First-principles data

TlSbPF [R3m], uniaxial [1-100] strain of -0.75% by DFT-LDA (remark: doubtful: it relaxed to a cell whose proportions differ from the given one's by over 8%) -> volume 21.5 Å³ per atom
CoSnH3 [Cmcm] by PBE+D3(BJ) -> volume 10.0 Å³ per atom
Si2Ge5C [P3m1] by GFN1-xTB (tight binding) -> volume 20.9 Å³ per atom
GdCuSb2 [P4/nmm], -0.5% biaxial strain in the (100) plane by CHGNet 0.3.0 (machine-learned potential) -> volume 23.2 Å³ per atom
MnFeNi6 [P4/mmm], uniaxial [001] strain of +1.2% by MEAM (force field) -> volume 11.3 Å³ per atom
RbCaI3 [Pnma] by PET-OMAD-S+D3(BJ) (machine-learned potential) -> volume 37.1 Å³ per atom
MgSn2O3 [P3m1] by MACE-MPA-0 (machine-learned potential) (remark: doubtful: it relaxed to a cell whose proportions differ from the given one's by over 8%) -> volume 19.9 Å³ per atom
Nb3WO8 [P2/m], (001) in-plane biaxial strain of -2% by PET-MAD-S 1.6 (machine-learned potential) -> volume 11.4 Å³ per atom
MgCd3Cu2O6 [P3m1], (0001) in-plane biaxial strain of -0.8% by PET-OMat-S (machine-learned potential) -> volume 13.9 Å³ per atom
K2SrH2Br2 [P4/mmm], at 8 GPa by PET-OMat-S+D3(BJ) (machine-learned potential) -> volume 23.2 Å³ per atom
CoO [P42/mmc] by revPBE -> volume 10.0 Å³ per atom [measured: CoO (Fm-3m): volume 9.68 Å³/atom (diffraction)]
TiMo3S8 [P-6m2] by PBE+D3(BJ) -> volume 17.5 Å³ per atom
6H-SiC [P63mc], +1.2% biaxial strain in the (11-20) plane by DFT (PBEsol) -> volume 10.6 Å³ per atom [measured: unstrained SiC (6-layer polytype, P63mc): volume 10.36 Å³/atom (diffraction)]
BiBa2NbO6 [P4/mmm] by SevenNet-l3i5 (machine-learned potential) -> volume 16.4 Å³ per atom
gahnite (zinc aluminate) by WC -> volume 9.5 Å³ per atom [measured: volume 9.46 Å³/atom (diffraction)]
Ga4Al2N3P3 [P3m1] by DFT-LDA -> volume 15.1 Å³ per atom